First-principles data

Neutral gallium on the sodium site (GaNa) (12-fold site) in monoclinic Na5GaGe2 (P2_1/m, No. 11) (supercell size: 32 atoms) was studied in DD-r²SCANH+SOC, where its computed widest gap near the Fermi level equals 0.299 eV and its computed gap between filled and empty levels equals 0.299 eV. trigonal ordered Sc0.25In0.25Al0.5N (P3m1, No. 156) was studied in GW (G₀W₀@r²SCAN), where its computed widest gap near the Fermi level equals 2.228 eV and its computed gap between filled and empty levels equals 2.228 eV. Within DFT-r2SCAN, C substituting for P (site 1 of 2) in Al3PAs2 (Pm) (1 in 8) is found to have a computed widest gap near the Fermi level of 1.646 eV and a computed gap between filled and empty levels of 0.000 eV. monoclinic K2PbZrSe4 (P2/m, No. 10) was studied in DFT-HSE06, where its computed widest gap near the Fermi level equals 1.008 eV and its computed gap between filled and empty levels equals 1.008 eV. tetragonal ordered Hf0.5Zr0.5O2 (I4_1/a, No. 88) was studied in DFT-PBEsol, where its computed widest gap near the Fermi level equals 4.226 eV and its computed gap between filled and empty levels equals 4.226 eV. Within DFT-PBEsol, rhenium at the tungsten position (ReW) in wolframite-type magnesium tungstate (P2/c, No. 13) (1 of 4 replaced) is found to have a computed widest gap near the Fermi level of 2.594 eV and a computed gap between filled and empty levels of 0.069 eV. Measurements on undoped MgWO4 (wolframite, monoclinic, P2/c) find a band gap of 4.06 eV. tetragonal Ba4P2S (I4_1/amd, No. 141) was studied in DD-r²SCANH, where its computed widest gap near the Fermi level equals 2.281 eV and its computed gap between filled and empty levels equals 2.281 eV. Within HISS, monoclinic MgHg2Te3 (Cm, No. 8) is found to have a computed widest gap near the Fermi level of 1.426 eV and a computed gap between filled and empty levels of 1.426 eV. A neutral Pt-on-Ni antisite in Sr2PtNiO6 (R-3) (40-atom cell) was studied in DFT-HSE06, where its computed widest gap near the Fermi level equals 0.453 eV and its computed gap between filled and empty levels equals 0.453 eV. Cadmium at the magnesium position (CdMg) in tetragonal MgBeSi2P4 (I-4, No. 82) (1 of 4 replaced) was studied in GAM, where its computed widest gap near the Fermi level equals 1.715 eV and its computed gap between filled and empty levels equals 1.715 eV. triclinic LaTl5S4 (P-1, No. 2) was studied in GW (G₀W₀@r²SCAN), where its computed widest gap near the Fermi level equals 1.503 eV and its computed gap between filled and empty levels equals 1.503 eV. Tellurium at the sulfur position (TeS) in tetragonal GeS2 (germanium disulfide) (I-42d, No. 122) (dopant: Te, 12.5%) was studied in DFT (LDA) (remark: doubtful: it relaxed to a cell whose proportions differ from the given one's by over 8%), where its computed widest gap near the Fermi level equals 1.161 eV and its computed gap between filled and empty levels equals 1.161 eV. In the lab, undoped GeS2 (amorphous) shows an optical gap of 3.2 eV (298 K, approximate). Within WC, gold at the platinum position (AuPt) in cubic LiLaPtSn (F-43m, No. 216) (1 of 8 replaced) is found to have a computed widest gap near the Fermi level of 0.582 eV and a computed gap between filled and empty levels of 0.000 eV. Neutral indium on the tantalum site (InTa) in monoclinic BaInTaO5 (C2/c, No. 15) (supercell size: 32 atoms) was studied in DFT-r2SCAN, where its computed widest gap near the Fermi level equals 2.379 eV and its computed gap between filled and empty levels equals 0.338 eV. Cadmium at the niobium position (CdNb) in monoclinic yttrium niobate (1 of 4 replaced) was studied in DD-PBE0, where its computed widest gap near the Fermi level equals 2.547 eV, its computed gap between filled and empty levels equals 1.685 eV, its net spin moment of the cell equals 3 μB and its largest spin moment on one atom equals 0.535 μB. Experiment gives undoped YNbO4 (monoclinic fergusonite, C2/c) a band gap of 4.55 eV (powder, UV-vis diffuse reflectance). Within PBE0, phosphorus at the oxygen position (PO) (site 4 of 4) in triclinic RbSO4F (P-1, No. 2) (1 of 16 replaced) (remark: doubtful: the cell isn't fully relaxed) is found to have a computed widest gap near the Fermi level of 3.829 eV, a computed gap between filled and empty levels of 3.829 eV, a net spin moment of the cell of 1 μB and a largest spin moment on one atom of 0.205 μB.